First-principles data

formula; space group; case; theory; remark; calculated lowest direct band-gap energy E_dir [eV]; experimental value
CuPt-ordered Ga2PAs; R3m; -; MS2; -; 1.511; GaP0.5As0.5 (alloy, F-43m): smallest direct gap = 2.04 eV (polycrystal, 1e+17 carriers per cm³, 300 K, electroreflectance)
CuGaPCl; I212121; +2% biaxial strain in the (100) plane; PBE; -; 0.865; -
monoclinic MgZnSi2O6; Cm; (100) biaxial strain, ε = +0.5%; PBE; -; 3.549; -
tetragonal BeZnS2; I-42d; -; TASK; -; 4.421; -
Hg4ZnS5; R3m; -; PBE0+D3(BJ)-ATM; -; 1.252; -
monoclinic SnPtS4; P2/m; (001) biaxial strain, ε = +2%; GW (G0W0 from PBE); -; 1.915; -
LaInSeTe; R3m; -; revTPSS; -; 1.407; -
orthorhombic AuBiSn2O6; Pmm2; -; PBE0@PBE; -; 2.184; -
rhombohedral ScInO3; R3c; (10-10) biaxial strain, ε = +0.75%; PBE; -; 2.830; -
zinc-blende aluminium antimonide; -; (111) biaxial strain, ε = +1%; GW (G0W0 from PBE); -; 2.013; AlSb (F-43m): smallest direct gap = 2.22 eV (single crystal, 300 K, p-type, electroreflectance)
alpha-quartz-type carbon dioxide; -; under an applied pressure of 4 GPa; PBE0@PBE; -; 9.671; -
GeSi3O8; P-4; -; HSE06@PBE; -; 7.198; -
Ta2O5; Cmmm; started as P2/m; PBE; -; 2.769; Ta2O5 (Amm2): band gap = 4.0 eV (powder, diffuse reflectance)
SnGe3Si2N8; Pm; -0.5% biaxial strain in the (010) plane; PBE; -; 2.057; -
orthorhombic InB5N6; Amm2; -; GFN1-xTB (tight binding); doubtful: it relaxed to a cell whose proportions differ from the given one's by over 8%; 0.942; -
trigonal GaBiO4; P3121; -; PBE0@PBE; -; 3.122; -
tetragonal InGa2AlAs4; P-4m2; -; GW (G0W0 from PBE); -; 1.128; -
monoclinic ScInGa2O6; Cm; -; PBE; -; 2.440; -
cubic trisilicon tetranitride; Fd-3m; in the Ge3N4 lattice; HSE06@PBE; -; 3.878; unstrained Si3N4 (γ, spinel, Fd-3m): band gap = 5.05 eV
Ba2BiNbO6; I4/m; -; r²SCAN; -; 2.553; Ba2BiNbO6 (double perovskite, R-3): smallest direct gap = 3.24 eV (film, UV-vis transmission and reflection)
Mg4HfTiO8; P2221; +1.6% biaxial strain in the (001) plane; HSE06; -; 5.368; -
normal spinel dimagnesium titanate; Fd-3m; -; HSE06; -; 6.335; -
double perovskite Cs2AgInF6; Fm-3m; uniaxially strained by +1.5% along [001]; r²SCAN; -; 2.561; -
monoclinic Na5Sb5P6H2; Cm; strained +3% in shear between [100] and [010]; PBE; -; 0.759; -
cubic SrTiO3; Pm-3m; started as Pm-3m; PBE0; -; 4.532; smallest direct gap = 3.75 eV (cubic perovskite)
Cu3In2GaO6; C2/m; on the lattice of Cu3In2AlO6; PBE; -; 1.152; -
monoclinic GaAl3P3As; Cm; (001) biaxial strain, ε = +1%; HSE06@PBE; -; 2.380; -
orthorhombic In2AlP2As; Imm2; -; PBE0@PBE; -; 2.362; -
tetragonal hafnium titanate; I-4m2; (001) biaxial strain, ε = -1%; HSE06; -; 4.150; -
wurtzite MgO; P63mc; -; HSE06@PBE; -; 5.069; MgO (Fm-3m): band gap = 7.8 eV
α-LiFeO2-type lithium indate; -; (001) biaxial strain, ε = +2.4%; PBE+D3(BJ); -; 2.284; -
tetragonal Ba2PbHf3O9; P4/mmm; -; HSE06@PBE; -; 4.818; -